r2SCAN predicts that AuLi2Si (F-43m) (at the lattice parameters of Li2AuGe) has an electronic density of states near the Fermi level (within about 0.2 eV) of 0.260 states/eV per atom, a Fermi velocity averaged over the Fermi surface of 9.679 10⁵ m/s, a ħω_p (directional average) of 6.780 eV and an orientation-averaged ρλ product of 10.90 10⁻¹⁶ Ω m².
PBEsol predicts that Ga2Ni2Sn (P-3m1) (biaxially strained by -4.5% in the (0001) plane) has an electronic density of states near the Fermi level (within about 0.2 eV) of 0.284 states/eV per atom, an E(ε) − E(0) of 42.23 meV per atom and a mean in-plane stress σ∥ (positive = tensile) of -9.911 GPa.
PBEsol predicts that Ag4Al (Immm) has an electronic density of states near the Fermi level (within about 0.2 eV) of 0.244 states/eV per atom, a Voigt–Reuss–Hill shear modulus of 32.67 GPa, a Young's modulus E in the Hill approximation of 89.69 GPa, an isotropic Poisson ratio (VRH) of 0.373, a longitudinal sound speed in the polycrystalline material of 4.154 km s⁻¹ and a polycrystalline transverse sound velocity of 1.871 km s⁻¹.
TASK predicts that CoInTi2 (F-43m) (remark: doubtful) has an electronic density of states near the Fermi level (within about 0.2 eV) of 0.629 states/eV per atom, a Fermi velocity averaged over the Fermi surface of 2.034 10⁵ m/s, a spin polarization ratio near the Fermi energy of 90.14 % and a largest local magnetic moment (spin contribution) of 1.650 μ_B.
HSE06 predicts that CdPd3 (Pmm2) has an electronic density of states near the Fermi level (within about 0.2 eV) of 0.374 states/eV per atom and a Fermi velocity averaged over the Fermi surface of 5.149 10⁵ m/s.
LDA predicts that IrRuScZr (F-43m) has an electronic density of states near the Fermi level (within about 0.2 eV) of 0.256 states/eV per atom, a Voigt–Reuss–Hill shear modulus of 84.82 GPa, a Young's modulus E in the Hill approximation of 223.4 GPa, an elastic constant C11 of 324.9 GPa, an elastic constant C12 of 142.3 GPa and an elastic constant C44 of 80.77 GPa.
OFR2 gives C49 TiSi2 (Cmcm) (+2% biaxial strain in the (100) plane) an electronic density of states near the Fermi level (within about 0.2 eV) of 0.264 states/eV per atom, an E(ε) − E(0) of 8.615 meV per atom and a mean in-plane stress σ∥ (positive = tensile) of 4.989 GPa.
PBEsol gives Al2Ta (P6/mmm) (at the lattice parameters of ZrAl2) an electronic density of states near the Fermi level (within about 0.2 eV) of 1.020 states/eV per atom and a Fermi velocity averaged over the Fermi surface of 3.604 10⁵ m/s.
LAK predicts that MgLaNi2P2 (P-3m1) (-1.5% biaxial strain in the (11-20) plane) has an electronic density of states near the Fermi level (within about 0.2 eV) of 0.449 states/eV per atom.
r2SCAN predicts that TaCu3Al2 (P4/mmm) has an electronic density of states near the Fermi level (within about 0.2 eV) of 0.288 states/eV per atom, a ħω_p (directional average) of 5.657 eV, an intraband plasma energy for polarisation parallel to the basal plane of 6.336 eV, a Drude ħω_p (c-axis component) of 3.965 eV, an orientation-averaged ρλ product of 12.67 10⁻¹⁶ Ω m² and a basal-plane ρλ of 10.29 10⁻¹⁶ Ω m².
PBEsol predicts that CaCo2P2 (I4/mmm) has an electronic density of states near the Fermi level (within about 0.2 eV) of 0.570 states/eV per atom, a spin polarization ratio near the Fermi energy of 29.14 % and a largest local magnetic moment (spin contribution) of 0.522 μ_B. When it is measured, the ordered moment is 0.32 μB (for Co, by neutron diffraction, on a powder).
LDA predicts that GaNbZn2 (P4/mmm) (-2.25% uniaxial strain parallel to [100]) has an electronic density of states near the Fermi level (within about 0.2 eV) of 0.217 states/eV per atom and a Fermi velocity averaged over the Fermi surface of 7.316 10⁵ m/s.
vdW-DF-cx gives CdSnSr (P63mc) an electronic density of states near the Fermi level (within about 0.2 eV) of 0.108 states/eV per atom.
HSE06 gives Au2MgMnN2Pt4 (I4/mmm) (at the lattice parameters of MgMnNi4Au2N2) an electronic density of states near the Fermi level (within about 0.2 eV) of 0.265 states/eV per atom, a spin polarization ratio near the Fermi energy of -9.40 % and a largest local magnetic moment (spin contribution) of 3.340 μ_B.
PBEsol+SOC predicts that C2N3Ti2W3 (P3m1) has an electronic density of states near the Fermi level (within about 0.2 eV) of 0.457 states/eV per atom, a largest local magnetic moment (spin contribution) of 0.249 μ_B and a maximum absolute m_orb over all atomic sites of 0.003 μ_B.
HSE06 gives N5Ta3TiV (P3m1) an electronic density of states near the Fermi level (within about 0.2 eV) of 0.195 states/eV per atom.
LDA gives B4YZr (Immm) an electronic density of states near the Fermi level (within about 0.2 eV) of 0.220 states/eV per atom.
BEEF-vdW gives Sc2HfCu (P4/mmm) (-0.5% uniaxial strain along [001]) an electronic density of states near the Fermi level (within about 0.2 eV) of 1.111 states/eV per atom, a Fermi velocity averaged over the Fermi surface of 2.559 10⁵ m/s, an E(ε) − E(0) of 0.128 meV per atom and an axial stress under uniaxial loading (tensile positive) of -0.386 GPa.
rev-vdW-DF2 predicts that Al3Mo4Pt (Fmm2) has an electronic density of states near the Fermi level (within about 0.2 eV) of 0.560 states/eV per atom.
HSE06 predicts that molybdenum mononitride (P63/mmc) (under an applied pressure of 6 GPa) has an electronic density of states near the Fermi level (within about 0.2 eV) of 0.270 states/eV per atom.
r2SCAN predicts that cobalt monosilicide (C2/m) has an electronic density of states near the Fermi level (within about 0.2 eV) of 0.380 states/eV per atom, a Fermi velocity averaged over the Fermi surface of 2.327 10⁵ m/s, a Voigt–Reuss–Hill shear modulus of 114.8 GPa, a Young's modulus E in the Hill approximation of 296.7 GPa, an energy per atom referenced to the P213 structure of 98.60 meV per atom and an isotropic Poisson ratio (VRH) of 0.292.
HSE06 predicts that CGa2Ti6 (P4/mmm) (+2% uniaxial strain parallel to [001]) has an electronic density of states near the Fermi level (within about 0.2 eV) of 0.638 states/eV per atom, an E(ε) − E(0) of 2.984 meV per atom and an axial stress under uniaxial loading (tensile positive) of 3.236 GPa.
PBEsol predicts that Fe4V (I4/mmm) (remark: doubtful) has an electronic density of states near the Fermi level (within about 0.2 eV) of 0.718 states/eV per atom, a spin polarization ratio near the Fermi energy of 24.65 %, a Voigt–Reuss–Hill shear modulus of 99.61 GPa, a Young's modulus E in the Hill approximation of 258.3 GPa, an elastic constant C11 of 323.7 GPa and an elastic constant C12 of 168.4 GPa.
r2SCAN predicts that IrW (P4/mmm) has an electronic density of states near the Fermi level (within about 0.2 eV) of 0.410 states/eV per atom, a Fermi velocity averaged over the Fermi surface of 8.064 10⁵ m/s, a Voigt–Reuss–Hill shear modulus of 206.8 GPa, a Young's modulus E in the Hill approximation of 521.1 GPa, an elastic constant C11 of 739.2 GPa and an elastic constant C12 of 106.8 GPa.